First-principles data

| compound | space group | system | observed | functional | volume [Å³ per atom] |
|---|---|---|---|---|---|
| rhombohedral ScAlO3 | R3c | at 4 GPa | ScAlO3 (Pnma) at ambient pressure: volume = 9.30 Å³/atom (293 K, diffraction) | MACE-MPA-0 (machine-learned potential) | 9.8 |
| InAlN2 | P3m1 | +1.5% uniaxial strain along [0001] | - | DFT-PBEsol | 13.0 |
| hexagonal SnGe | P63mc | at 0.5 GPa | - | PET-OMat-S (machine-learned potential) | 29.7 |
| orthorhombic MnFe2Ni9 | Cmmm | - | - | MEAM (force field) | 11.3 |
| Mo5B2Si T2 phase | - | - | volume = 12.46 Å³/atom (diffraction) | DFT-r2SCAN | 12.6 |
| tetragonal BaSr2Ru3O9 | P4/mmm | -1% uniaxial strain parallel to [100] | - | MACE-MPA-0 (machine-learned potential) | 12.8 |
| rhombohedral SnSi4 | R3m | - | - | r²SCAN+rVV10 | 22.7 |
| KScHf2O6 | I-42m | - | - | DFT-PBEsol | 12.4 |
| Zr4MoC5 | R-3m | - | - | PET-OMAD-S (machine-learned potential) | 12.1 |
| hcp Co | - | - | volume = 11.07 Å³/atom (diffraction) | DFT-r2SCAN | 10.6 |
| Sn2Hg4Se3Te3 | Cm | - | - | MACE-MPA-0 (machine-learned potential) | 28.8 |
| rhombohedral HfZrNi2Sn2 | R3m | -2% uniaxial strain parallel to [0001] | - | DFT (LDA) | 17.8 |
| monoclinic BiCl3 | C2/m | - | BiCl3 (Pna21): volume = 27.58 Å³/atom (diffraction) | PBE+D3(BJ) | 31.4 |
| orthorhombic Ru5Rh | Pmm2 | - | - | DFT-PBE | 13.8 |
| hexagonal close-packed Al | - | ε_biax = -1% in the (0001) plane | unstrained Al (Fm-3m): volume = 16.41 Å³/atom (diffraction) | EAM (force field) | 16.8 |
| 8H-ZnS | P63mc | +3% uniaxial strain parallel to [0001] | unstrained ZnS (8-layer polytype, P63mc): volume = 19.71 Å³/atom (diffraction) | DFT-PBE | 20.5 |